Q: What does r2SCAN with HSE06 band edges give for Va_O in Bi25VO40 (C2) (crystallographic site 4c, frac. coords. [0.14, 0.89, 0.99]) (remark: further charges may be stable)?
A: The (2+/0) thermodynamic transition level above the valence band edge is 2.61 eV and the (2+/0) thermodynamic transition level below the conduction band edge is 0.35 eV.

Task: estimate the r2SCAN+rVV10 result for AlTeSe4 (P2/m).
Answer: enthalpy of formation -0.34 eV/atom

Q: What does r2SCAN with HSE06 band edges give for As_Sb in half-Heusler YPdSb (in the growth regime where the defect forms most readily)?
A: The formation energy (charge 0, Fermi level at VBM) is 0.42 eV.

Q: What does r²SCAN give for the (210) surface of rock-salt ZnO (a half-occupied layer of ZnO termination above ZnO)?
A: The energy of occupied surface states above the valence band maximum is 0.17 eV, the E_CBM − ESS (lowest unoccupied surface state) is 0.26 eV and the tensile surface stress τ averaged over in-plane directions is 2.2 N/m.

Task: estimate the HSE06 result for Al on Si's site next to Hf on Si's site in alpha-quartz SiO2 (P3221).
Answer: (0/1-) thermodynamic transition level above the valence band edge 1.62 eV and (0/1-) thermodynamic transition level below the conduction band edge 6.16 eV

Task: estimate the r²SCAN result for the (0001) surface of NdMgGa (P-62m) (Nd3Ga termination above Mg3Ga2).
Answer: E_vac − EF 3.09 eV

Task: estimate the r2SCAN+rVV10 with HSE06 band edges result for Ni_Ge in GeSb2Te4 (R3m) (in the growth regime where the defect forms most readily).
Answer: formation energy (EF = Eg/2) 1.04 eV

Q: What does r2SCAN+U give for the (10-2) surface of BaMo2O2(P2O7)2 (P21/c) (O (out of 3 O) termination above 2 O (out of 3 O) and P)?
A: The E_surf is 0.58 J m-2.

Task: estimate the r2SCAN+U result for the (110) surface of CoGeO3 (C2/c) (ending in O over Co).
Answer: E_surf 0.89 J m-2

Task: estimate the r2SCAN+rVV10 result for NaReBr6 (C2/m).
Answer: theoretical monolayer energy gap 0.00 eV and theoretical energy gap in the semiconducting spin channel of a single layer 1.49 eV

Q: What does r2SCAN+U give for a random alloy of Ni0.375Zn0.625WO4 (P2/c)?
A: The enthalpy of formation is -2.03 eV/atom.

Task: estimate the r2SCAN with HSE06 band edges result for F_O in Li3Zn2SbO6 (C2/m) (Wyckoff position 4i (0.26, 0, 0.73), at the chemical potential limit that most favours the defect).
Answer: formation energy (EF = Eg/2) 0.53 eV

Task: estimate the r2SCAN+rVV10 result for neutral Vac_Sb in chalcostibite CuSbS2 (Pnma) (Sb-rich conditions).
Answer: ΔEf 1.55 eV

Q: What does HSE06 give for the Li_i-C_O associate in monoclinic HfO2 (remark: the host may rearrange around C_O–Li_i(+7); C_O–Li_i(+7) may not be converged; shallow levels aren't counted)?
A: The highest stable q is 7 e.

Task: estimate the DD-RSH-CAM result for Si_Al in defect chalcopyrite ZnAl2Se4 (crystallographic site 2c, frac. coords. [0, 0.5, 0.25]).
Answer: (1+/1-) thermodynamic transition level above the valence band edge 3.15 eV and (1+/1-) thermodynamic transition level below the conduction band edge 0.76 eV

Q: What does HSE06 give for vanadium incorporated on the gallium sublattice in BiIn2GaS6 (P21/m)?
A: The (2+/1+) thermodynamic transition level above the valence band edge is 0.52 eV, the (2+/1+) thermodynamic transition level below the conduction band edge is 2.20 eV, the (1+/0) thermodynamic transition level above the valence band edge is 0.74 eV, the (1+/0) thermodynamic transition level below the conduction band edge is 1.98 eV, the (0/1-) thermodynamic transition level above the valence band edge is 2.31 eV and the (0/1-) thermodynamic transition level below the conduction band edge is 0.41 eV.

Task: estimate the PBE0 result for the Vac_Zn-N_O associate in InGaZnO4 (P2/m) (ordered alloy structure) (remark: N_O–v_Zn(+3) can rearrange into a lower defect; the host may rearrange around N_O–v_Zn(+3); N_O–v_Zn(+2) can rearrange into a lower defect; the host may rearrange around N_O–v_Zn(+2); N_O–v_Zn can rearrange into a lower defect).
Answer: (3+/2+) thermodynamic transition level above the valence band edge 1.99 eV

Q: What does r²SCAN give for ZnAs2 (P21/c)?
A: The enthalpy of formation is -0.22 eV/atom.
In experiments on it, the formation enthalpy is -73.61 kJ/mol, or -0.2543 eV/atom (emf of a molten-salt cell).

Q: What does r2SCAN with HSE06 band edges give for Vac_Zn in ordered ZnSe0.25S0.75 (P-43m) (in the growth regime where the defect forms most readily) (remark: further charges may be stable)?
A: The formation energy (EF = Eg/2) is 1.28 eV.

Q: What does r²SCAN give for the (100) surface of CdSiN2 (Pna21) (ending in N over CdSi)?
A: The energy of occupied surface states above the valence band maximum is 0.29 eV, the E_CBM − ESS (lowest unoccupied surface state) is 0.17 eV and the tensile surface stress τ averaged over in-plane directions is -0.2 N/m.

Task: estimate the HSE06 result for the Be_Si-B_C associate in 4H-SiC (P63mc) (remark: B_C–Be_Si(+2) can rearrange into a lower defect; B_C–Be_Si(+2) has rearranged away from the named sites; B_C–Be_Si can rearrange into a lower defect).
Answer: net spin magnetic moment ms at defect charge +2 1 μB

Task: estimate the r²SCAN result for the (011) surface of SrBON (P21/c) (SrN termination above SrO).
Answer: energy of occupied surface states above the valence band maximum 0.59 eV, E_CBM − ESS (lowest unoccupied surface state) 1.03 eV and tensile surface stress τ averaged over in-plane directions 0.6 N/m

Q: What does r2SCAN+U give for the (100) surface of cubic double perovskite Sr2CrTaO6 (Sr2O2 termination above CrTaO4 and, on the other side, CrTaO4 termination above Sr2O2)?
A: The γ_avg is 1.40 J m-2, the energy of occupied surface states above the valence band maximum is 0.38 eV, the E_CBM − ESS (lowest unoccupied surface state) is 0.19 eV and the average of the principal surface stresses (mean of both faces, tension positive) is 2.0 N/m.

Task: estimate the r2SCAN with HSE06 band edges result for P_As in CoAs2 (P21/c) (lattice site 4e (0.16, 0.13, 0.83), growth environment where the defect forms most readily).
Answer: formation energy (EF = Eg/2) 0.31 eV